Calculated properties

Experimentally, unstrained WSi2 (I4/mmm) has a volume of 13.48 Å³/atom (diffraction). tetragonal WSi₂ (ε_biax = -1.2% in the (001) plane) was studied in LDA, where its volume equals 12.9 Å³ per atom.